Formula, Space group, Method, Formation enthalpy [eV atom⁻¹], experiment
C15 HfV₂, Fd-3m, revPBE+D3, 0.1, -
Sr₄V₂O₄(Se₂O₅)(SeO₃)₄, Fdd2, r2SCAN+D3, -1.9, -
Na₂CdGe₂Se₆, Cc, PBE, -0.6, -
SrHfO3, Pnma, vdW-DF3-opt2, -3.6, formation enthalpy -426.26 kcal/mol (298 K)
HfPtSn, F-43m, "r2SCAN, corrected for spin-orbit coupling", -1.1, -
cristobalite-type BPO₄, -, vdW-DF-cx, -2.4, -
A15 Nb3Pb, Pm-3n, "HSE06, corrected for spin-orbit coupling", 0.0, formation enthalpy -41.6 kJ/mol (high-temperature direct synthesis calorimetry)
RbOs₂O₆ β-pyrochlore, -, "r2SCAN+rVV10, corrected for spin-orbit coupling", -1.4, -
Ca(OH)₂, P-3m1, rev-vdW-DF2, -2.0, "formation enthalpy -986.1 kJ/mol, or -2.044 eV/atom (298.15 K, assessed experimental reference value)"
α-GaN, -, r2SCAN, -0.6, formation enthalpy -37.7 kcal/mol (N2 equilibrium pressure)
monoclinic NdPO₄, -, r2SCAN+D4, -3.3, "formation enthalpy -1965 kJ/mol (monazite, powder, 298.15 K, high temperature drop solution calorimetry)"
PrNi, Cmcm, revPBE, -0.3, "formation enthalpy -56.2 kJ/mol (298 K, high temperature calorimetry)"
α-Li2IrO3, C2/m, revPBE, -1.3, -
EuCdGeSe4, Ama2, HSEsol, -1.0, -
GdPdBi, F-43m, vdW-DF2, -0.9, -
CeIn₃, Pm-3m, vdW-DF3-opt2, -0.4, "formation enthalpy -47.88 kcal/mol (AuCu3 type, 298 K, DTA)"